[LDA] SnS2 in Fd-3m (remark: without LO-TO splitting): top zone-centre optical mode = 319 cm^-1 [measured: SnS2 (P-3m1): highest zone-centre phonon = 339 cm⁻¹ (single crystal, room-temperature far-infrared reflectivity)]
[GFN1-xTB (tight binding)] MoSe2, nanosheet (remark: without LO-TO splitting): top zone-centre optical mode = 302 cm^-1
[vdW-DF] RbCdF3 in Pm-3m, on the lattice of RbZnF3 (remark: without LO-TO splitting): top zone-centre optical mode = 593 cm^-1
[WC] rutile MgF2 in P42/mnm (remark: without LO-TO splitting): top zone-centre optical mode = 510 cm^-1 [measured: highest zone-centre phonon = 511.2 cm⁻¹ (rutile, single crystal, 300 K, Raman spectroscopy)]
[RPBE] SnSi3 in R3m, +1.5% uniaxial strain along [0001] (remark: without LO-TO splitting): top zone-centre optical mode = 447 cm^-1
[PET-OMat-S (machine-learned potential)] Cs4Sn3S3 in Fmm2 (remark: without LO-TO splitting): top zone-centre optical mode = 315 cm^-1
[PBEsol] MgSiN2 in R-3m (remark: without LO-TO splitting): top zone-centre optical mode = 763 cm^-1 [measured: MgSiN2 (wurtzite-derived orthorhombic, Pna21): highest zone-centre phonon = 1026 cm⁻¹ (powder, Raman)]
[PET-OMAD-S (machine-learned potential)] ZrTiSi2 in Pmmn (remark: without LO-TO splitting): top zone-centre optical mode = 398 cm^-1
[PBE] fct CoPt (remark: without LO-TO splitting): top zone-centre optical mode = 216 cm^-1
[rev-vdW-DF2] HfSSe in P3m1, -4.5% uniaxial strain along [0001], other dimensions held (remark: without LO-TO splitting): top zone-centre optical mode = 306 cm^-1
[PBEsol] KAgTe in P4/nmm, +1.5% uniaxial strain along [100], other dimensions held (remark: without LO-TO splitting): top zone-centre optical mode = 131 cm^-1
[PBEsol] CaAl2 in I4/mmm (remark: without LO-TO splitting): top zone-centre optical mode = 267 cm^-1
[PBE] YPdCd in F-43m (remark: without LO-TO splitting): top zone-centre optical mode = 142 cm^-1
[PBE+D3(BJ)] 1T-TiSe2, +1% biaxial strain in the (0001) plane, other dimensions held (remark: without LO-TO splitting): top zone-centre optical mode = 305 cm^-1
[bond-order (force field)] CdZnTe2 in P3m1, +0.75% uniaxial strain along [11-20] (remark: without LO-TO splitting): top zone-centre optical mode = 225 cm^-1
[PET-OMat-S (machine-learned potential)] Cu2GaScSe4 in I-4 (remark: without LO-TO splitting): top zone-centre optical mode = 271 cm^-1